Simulation summary

Compound, Space group, Case, observed, Method, Remark, Result
alpha-Si3N4, "P31c, No. 159", -, volume = 10.49 Å³/atom (diffraction), PET-OMat-S (machine-learned potential), -, V/N 10.7 Å^3/atom
K2HCl, "P4/mbm, No. 127", in the unit cell of Tl2HCl, -, PBE, -, mean distance to the closest neighbouring atom 2.885 Å; mean K-site bond distance (CN = 2) 2.754 Å
TiSiO4, "Cmmm, No. 65", "(001) biaxial strain, ε = +1.5%", -, rigid-ion Morse (force field), without LO-TO splitting, highest-frequency Γ mode without LO–TO splitting 930 1/cm
TaAs, "I4_1md, No. 109", "+1% equibiaxial strain in (001), other strain components zero", -, PBE, -, strain energy 4.650 meV atom⁻¹; ⟨σ∥⟩ (tension positive) 4.128 GPa
InAlO3, "R32, No. 155", -, -, HSEsol, -, calculated minimum vertical band gap 4.481 eV
Y2InBN4, Cm, -, -, revPBE, doubtful, hole eff. mass (directional harmonic avg.) 1.263 m_e
ZrSiO4, "F-43m, No. 216", -, -, PBE0@PBE, -, calculated minimum vertical band gap 7.250 eV
SnGeS3Se, "P1, No. 1", "+3% equibiaxial strain in (001), other strain components zero", -, LDA, -, conduction-band effective mass 0.28 m_e